Cu2GaAlO4 [C2/m] by SevenNet-0+D3(BJ) (machine-learned potential) → bulk modulus 170 GPa
AlSc2N3 [Immm] by PET-OMat-S (machine-learned potential) → bulk modulus 209 GPa
Ca3SnO [Pm-3m], on the lattice of Sr3SnO by MACE-MPA-0 (machine-learned potential) → bulk modulus 24 GPa
Bi2VPO8 [I-4] by PET-OMAD-S (machine-learned potential) → bulk modulus 137 GPa
HfSi3C4 [P-4m2] by GFN1-xTB (tight binding) (remark: doubtful: the cell is unstable against strain in DFT) → bulk modulus 167 GPa
ordered Ge0.125Si0.875 [Pm] by PET-OMat-S (machine-learned potential) → bulk modulus 82 GPa
ordered Sc0.8Al0.2N [I4/mmm] by DFT-PBE → bulk modulus 201 GPa
cubic PbTiO3 [Pm-3m] by DFT-PBEsol → bulk modulus 196 GPa; vs experiment: PbTiO3 (tetragonal perovskite, P4mm): bulk modulus = 82.4 GPa (Birch-Murnaghan fit, K0' assumed 4.0, X-ray diffraction compression)
zinc blende BeSe [F-43m] by DFT (LDA) → bulk modulus 84 GPa; vs experiment: bulk modulus = 92.2 GPa
Zr4CN3 [Pm-3m] by MACE-MPA-0 (machine-learned potential) → bulk modulus 246 GPa
Sn3SiO8 [R-3] by rigid-ion Morse (force field) → bulk modulus 248 GPa
KNaSe [P4/nmm], same cell size and shape as NaAgSe by DFT-PBEsol → bulk modulus 68 GPa
TiIn3O6 [R3] by PET-OMat-S (machine-learned potential) → bulk modulus 134 GPa
MgI2 [R-3m] by revPBE+D3 → bulk modulus 23 GPa
ZrGeO4 [Pmmm] by MACE-MPA-0 (machine-learned potential) → bulk modulus 193 GPa; vs experiment: ZrGeO4 (I41/a): bulk modulus = 238 GPa (high-pressure angle-dispersive powder X-ray diffraction)
SrMg4Si3 [P4/mmm] by PET-OMAD-S (machine-learned potential) → bulk modulus 52 GPa
cubic BaSnO3 [Pm-3m] by SevenNet-l3i5 (machine-learned potential) → bulk modulus 139 GPa; vs experiment: bulk modulus = 176 GPa (cubic perovskite, powder, 300 K, high-pressure synchrotron x-ray diffraction)
ordered ZrS1.5Se0.5 [P3m1] by PET-OMat-S+D3(BJ) (machine-learned potential) → bulk modulus 40 GPa
HfTa3C2O2 [P3m1] by MACE-MPA-0 (machine-learned potential) → bulk modulus 220 GPa
CuMnP [P4/nmm] by MACE-MPA-0 (machine-learned potential) → bulk modulus 86 GPa
TlAlPAs [P3m1] by PET-OMat-S (machine-learned potential) → bulk modulus 56 GPa
WReO6 [Pmma] by MACE-MPA-0 (machine-learned potential) → bulk modulus 211 GPa
InGa2AlO6 [R3] by SevenNet-0 (machine-learned potential) → bulk modulus 185 GPa
InGa2N2As [P3m1] by MACE-MPA-0 (machine-learned potential) → bulk modulus 88 GPa